When ScZnGaAl (Pmmm) is calculated with DFT-LDA, the volume is 15.7 Å³ per atom. We ran hybrid DFT (HSE06) on Hg3MgS2Se2 (Cmm2) and found that its volume is 26.9 Å³ per atom. When MgHg3Se2Te2 (P3m1) (at p = 8 GPa) is calculated with r²SCANh+SOC, the volume is 27.7 Å³ per atom. When NbV2Mo3 (C2/m) is calculated with DFT (PBEsol), the volume is 14.8 Å³ per atom. When ZrRhNiCu (Pmmm) is calculated with OFR2, the volume is 13.8 Å³ per atom. When Mg4ZnO5 (Immm) is calculated with DFT-LDA, the volume is 9.2 Å³ per atom. We ran PET-OMat-S (machine-learned potential) on VPd2Zn (Fmmm) and found that its volume is 14.5 Å³ per atom. We ran PET-OMat-S (machine-learned potential) on Ba2Au2CoO2Se2 (I4/mmm) and found that its volume is 20.4 Å³ per atom. We ran DFT (r2SCAN) on beta-BeO (-1% [001] uniaxial strain) and found that its volume is 7.1 Å³ per atom. When unstrained BeO (P42/mnm) is measured, the volume is 6.97 Å³/atom (diffraction). When InGa2Al2P5 (Imm2) is calculated with DFT (r2SCAN), the volume is 21.4 Å³ per atom. When InTaO4 (Cmmm) is calculated with DFT (r2SCAN), the volume is 12.4 Å³ per atom. Measurements on InTaO4 (P2/c) find a volume of 11.98 Å³/atom (diffraction). When TaZr2W3C3 (P3m1) is calculated with DFT (PBEsol), the volume is 13.7 Å³ per atom. When InB4NAs4 (R3m) (-2.4% isotropic strain within the (10-10) plane) is calculated with DFT (r2SCAN), the volume is 13.6 Å³ per atom. We ran MACE-MPA-0 (machine-learned potential) on Ga4AlN4As (I-4m2) (remark: doubtful: it relaxed to a cell whose proportions differ from the given one's by over 8%) and found that its volume is 13.3 Å³ per atom. We ran DFT (PBEsol) on TaNb2Co6Ga3 (Immm) and found that its volume is 12.7 Å³ per atom. We ran DFT (PBEsol) on CdZn2HgSeTe3 (Cm) and found that its volume is 29.5 Å³ per atom. We ran SCC-DFTB (tight binding) on Si (C2/m) and found that its volume is 21.2 Å³ per atom. In the lab, Si (Fd-3m) shows a volume of 20.02 Å³/atom (diffraction). When zhangpeishanite (BaFCl) is calculated with DFT (PBEsol), the volume is 22.5 Å³ per atom. In experiments on it, the volume is 23.25 Å³/atom (diffraction). When CdSnAs2 (P-4m2) (+2.4% isotropic strain within the (001) plane) is calculated with DFT (PBEsol), the volume is 28.5 Å³ per atom. We ran DFT-LDA on Hf2Ti2Al3 (P6/mmm) and found that its volume is 16.8 Å³ per atom. We ran DFT (PBEsol) on 2H-InCuO2 (P63/mmc) and found that its volume is 13.7 Å³ per atom. In experiments on InCuO2 (R-3m), the volume is 13.60 Å³/atom (diffraction). We ran rSCAN on InGeSb (P63mc) and found that its volume is 26.7 Å³ per atom. We ran MS-PBEl on ScPdCuSn (F-43m) and found that its volume is 16.9 Å³ per atom. When WSnS4 (P-6m2) is calculated with rVV10, the volume is 20.8 Å³ per atom.